compound  space group  system  functional  remark  result  experiment
NbTa₅N₆  Pmm2, #25  -  DFT-r2SCAN  -  ΔEf -1.36 eV per atom  -
AgPt  P4/mmm, #123  -  DFT-PBE  -  ΔEf 0.05 eV per atom  -
TaBiSn₂O₆  Fm3̄m, #225  at the lattice parameters of Pb₂BiTaO₆  HSE06@PBE  -  computed minimum direct energy gap 1.801 eV  -
wurtzite carborundum  -  -  DFT (LDA)  -  elastic constant C33 577.3 GPa; elastic constant C44 161.2 GPa; Poisson's ratio (Hill) 0.165; Vickers hardness (empirical model) 29.95 GPa; vL (polycrystal) 12.23 km/s; shear sound speed (polycrystalline) 7.751 km/s  SiC (6H, P63mc): Knoop hardness = 2480 kgf/mm²; SiC (phase not stated): Poisson's ratio = 0.17 (dense ceramic), longitudinal speed of sound = 12200 m/s, or 12.2 km/s (ceramic, density 3.1 g/cm3, acoustic microscopy pulse echo), transverse speed of sound = 7.8 km/s (ceramic, armour-grade tile, density 3.154 g/cm3, ultrasonic)
Al₂NP  R3m, #160  (0001) plane strained biaxially by +0.75%  CHGNet 0.3.0 (machine-learned potential)  doubtful: it relaxed to a cell whose proportions differ from the given one's by over 8%  E_strain 0.804 meV atom⁻¹; direction-averaged in-plane stress σip (positive for tension) 1.143 GPa  -
In₂TeSe  P4/mmm, #123  external pressure of 1.5 GPa  DFT-r2SCAN  -  volume change -2.945 %  -
Pd₃Ca₂Ba₂CdO₈  P4/mmm, #123  -  MACE-MPA-0 (machine-learned potential)  without LO-TO splitting  top zone-centre optical mode 658 1/cm  -
TaNb2Se6  C2/m  -  PBE+D3(BJ)  -  N(E) within ~0.2 eV of EF 0.443 states/eV per atom  -
Ni₃C (trinickel carbide)  Pnma, #62  +2.4% strain applied along the [001] axis  DFT-PBEsol  -  N(E) within ~0.4 eV of EF 0.696 states/eV per atom; E_strain 3.588 meV atom⁻¹; uniaxial stress (+ tensile, − compressive) 5.435 GPa  -
Li2SiO3  Cmc21  -  HSE06@PBE  -  computed band gap 7.07 eV  -
WMoS2Se2  P3m1  -4.5% biaxial strain in the (0001) plane, other dimensions held  PBE+D3(BJ)  -  mean nearest-neighbor separation 2.419 angstrom; min. Mo–1NN distance 2.372 angstrom; largest Mo–ligand distance in the first coordination shell 2.500 angstrom  -
WV6N7  R-3  -  DFT-r2SCAN  -  N(E) within ~0.4 eV of EF 0.668 states/eV per atom  -
Sc₂SSeTe  -  free-standing 2D crystal  DFT-HSE06  doubtful  conduction band minimum below the vacuum level 4.23 eV  -
lonsdaleite germanium  -  -  SCAN  -  atomic volume 22.9 A^3/atom  Ge (Fd-3m): volume = 22.64 Å³/atom (298 K, diffraction)
ZnSiO3  C2/m  +2% uniaxial strain along [010]  DFT-PBE  -  atomic volume 10.0 A^3/atom  unstrained ZnSiO3 (C2/c): volume = 11.05 Å³/atom (diffraction)
MoP  P-6m2  at 5 GPa  DFT-PBEsol  without LO-TO splitting  top zone-centre optical mode 427 1/cm  MoP (P-6m2) at ambient pressure: highest zone-centre phonon = 409 cm⁻¹ (single crystal, Raman at room temperature)
InCsP₂S₆  Imm2, #44  -  DFT-PBE  doubtful: it includes the strain energy of another functional's geometry  ΔEf -0.48 eV per atom  -
W₂SSe₃  P6̄m2, #187  P6̄m2 ordering, 15% unlike pairs  PBE+D3(BJ)  -  atomic volume 19.2 A^3/atom  -
GaInO₃  R3c, #161  +1.6% (0001) biaxial strain, out-of-plane dimension fixed  PET-MAD-S 1.6 (machine-learned potential)  -  minimum optical phonon frequency ω_min at the Γ point (imaginary modes negative) 136.8 1/cm  -
Sc₂Ge₂Te₅  P3̄m1, #164  -  DFT (LDA)  -  average electron effective mass 0.49 mₑ  -
Na₅H₇Se₄O₁₈  P1̄, #2  +2.4% (010) biaxial strain, out-of-plane dimension fixed  DFT-r2SCAN  -  computed band gap 4.23 eV  -
Sn2PtS5Se  P3m1  -  rev-vdW-DF2  -  atomic volume 21.9 A^3/atom  -
Mn2SiWO7  Cm  -  DFT-PBEsol  -  largest atomic spin magnetic moment 4.382 μ_B  -
Sc₂Sb₂S₃Te₃  Cm, #8  -  LAK  -  computed minimum direct energy gap 1.055 eV  -
ZnMgO₂  P3m1, #156  under uniaxial strain of +3% in the [0001] direction, other dimensions fixed  DFT-PBEsol  -  E_strain 5.502 meV atom⁻¹; uniaxial stress (+ tensile, − compressive) 5.301 GPa  -
SnVS₃Se  P3m1, #156  -  r2SCAN+rVV10  -  N(E) within ~0.2 eV of EF 0.247 states/eV per atom; spin polarisation in the vicinity of the Fermi level 87.05 %; largest atomic spin magnetic moment 1.336 μ_B  -
NiCo₃Si₄  R3, #146  (0001) plane strained biaxially by +3%  DFT-PBE  -  atomic volume 11.4 A^3/atom  -
MoVC₂  P4/mmm, #123  -  DFT-r2SCAN  -  ΔEf -0.24 eV per atom  -
SrBaO₂  P4/mmm, #123  external pressure of 3 GPa  GW (G₀W₀@PBE)  -  computed band gap 3.43 eV  -
Fe₂GeS₂Se  Pc, #7  under uniaxial strain of -2.4% in the [001] direction, other dimensions fixed  DFT-PBEsol  doubtful: the result may have an error that comes from the set-up or the analysis  average electron effective mass 1.34 mₑ  -
NiRuGeSi  Pmn2₁, #31  -1% strain applied along the [100] axis  DFT-r2SCAN  -  E_strain 0.898 meV atom⁻¹; uniaxial stress (+ tensile, − compressive) -2.071 GPa  -
Zn₄MgS₄Se  R3m, #160  -  DFT-PBEsol  -  atomic volume 21.0 A^3/atom  -